Simulation summary

Crystal, Space group, System, observed, Theory, Result
NbNTe, P4/nmm, -, -, r2SCAN+rVV10, volumetric elastic modulus 57 GPa; G-modulus 29 GPa; Young's modulus 75 GPa
Zr2Nb2Cu3, P6/mmm, -, -, PBEsol, theoretical bandgap energy 0.0 eV
Tl4BaSe3 (thallium barium selenide), I4/mcm, -, -, HSE06+D3, theoretical Eg^dir 0.84 eV; mass per unit volume 8.51 g/cm3
K3TaSe4 (potassium tantalum selenide), I-43m, spin-unpolarized, -, r2SCAN, theoretical bandgap energy 2.3 eV
Ac2Au2In, P4/mbm, -, -, r2SCAN, mass per unit volume 10.93 g/cm3; ΔE vs. competing phases -13 meV per atom; cohesive energy 4.13 eV per atom; DOS at EF 0.61 per eV per atom
TiW3MoC5 (titanium tungsten molybdenum carbide), R3m, -, -, r2SCAN, compression modulus 366 GPa
Eu2RhPd intermetallic, Fm-3m, -, -, r2SCAN, E_form -0.5 eV per atom
cobaltous oxide, Pbca, -, "CoO (Fm-3m): ordered moment = 3.8 μB (for Co, bulk)", r2SCAN+U, maximum magnetic moment on an individual atom 2.45 μB; saturation magnetization 0.00 T; energetic preference for ferromagnetism over the lowest-lying alternative ordering -55 meV per magnetic atom
Sr4Co2Fe2O11 (strontium cobalt iron oxide), Pmm2, -, -, r2SCAN, E_form -2.2 eV per atom
GdMg8Ag intermetallic, C2/m, -, -, r2SCAN, total magnetic moment per atom 0.0 μB per atom
Ti8Ni9Ge2 (titanium nickel germanide), P-6m2, -, -, r2SCAN, volume per atom 13 A^3/atom
Nb3B3C, Cmcm, -, volume = 10.47 Å³/atom (diffraction), PBE, volume per atom 11 A^3/atom
SrIr2SnAs (strontium iridium tin arsenide), P4/nmm, -, -, r2SCAN, volume per atom 20 A^3/atom
Rb2AgAuI6 (rubidium silver gold iodide), P21, -, -, r2SCAN+rVV10, E_form -0.8 eV per atom
BaMn2O(PO4)2, C2, -, -, r2SCAN+U, volume per atom 13 A^3/atom
Cs6InSb3 (cesium indium antimonide), P21/m, -, -, PBE, E_form -0.4 eV per atom